DFT results

| crystal | space group | case | functional | cell volume per atom [A^3/atom] | expt. |
|---|---|---|---|---|---|
| Zr3O | R-3c | - | rSCAN | 17.9 | volume 17.83 Å³/atom (diffraction) |
| ordered AsSeI0.75Br0.25 | Cm | - | r2SCAN+D3(BJ) | 29.6 | - |
| Ba2AsCl | R-3m | - | LDA | 33.7 | - |
| Sc2Se3 | Pnma | (001)-plane biaxial strain: +4.5% | AM05 | 21.5 | - |
| ordered Sn0.375Si0.625 | R3m | at 2 GPa | PBEsol | 24.4 | - |
| Sn2Au2InAg | R3m | - | HSE06 | 23.4 | - |
| NbTa2AsP2 | Amm2 | under uniaxial strain of -2% in the [001] direction | MACE-MPA-0 (machine-learned potential) | 16.0 | - |
| HfSn2Te6 | C2/m | - | r2SCAN+rVV10 | 32.4 | - |
| SnCd2Ti | P4/mmm | - | PBEsol | 19.5 | - |
| ordered AlP0.25As0.5Sb0.25 | I-42m | under uniaxial strain of +3% in the [100] direction | HSE06 | 23.9 | - |
| Sc4PSe3 | Pm-3m | -2% biaxial strain in the (111) plane | LDA | 18.4 | - |
| ZnMg5 | R32 | - | LAK | 20.8 | - |
| NiTi2 | I4/mcm | - | HSE12s | 14.6 | NiTi2 (Fd-3m): volume 15.11 Å³/atom (diffraction) |
| Bi2ZnCaBa | Cmc21 | (001)-plane biaxial strain: +1.5% | vdW-DF3-opt2 | 33.1 | - |
| Na2PbSnCl6 | R3 | - | MACE-MPA-0 (machine-learned potential) | 29.8 | - |
| lonsdaleite Ge | - | under uniaxial strain of +2% in the [1-100] direction | r2SCAN | 23.1 | unstrained Ge (Fd-3m): volume 22.64 Å³/atom (298 K, diffraction) |
| AlCdAsSe | R3m | - | PET-MAD-S 1.6 (machine-learned potential) | 25.5 | - |
| NiCoHfSi3 | R3m | (0001)-plane biaxial strain: -1% | PBEsol | 14.2 | - |
| KNbO3 | P4mm | - | SevenNet-l3i5 (machine-learned potential) | 13.7 | volume 12.98 Å³/atom (diffraction) |
| Sn2Ru2LaCa | P4mm | - | PET-MAD-S 1.6 (machine-learned potential) | 24.5 | - |
| AuScSi | F-43m | - | MACE-MPA-0 (machine-learned potential) | 19.5 | AuScSi (P-6m2): volume 17.42 Å³/atom (diffraction) |
| WNbSi | Pnma | - | r2SCAN | 15.5 | - |
| YScAuAg | F-43m | - | LDA | 20.2 | - |
| NbRh | Pm-3m | - | HSE06 | 15.8 | NbRh (P4/mmm): volume 15.38 Å³/atom (diffraction) |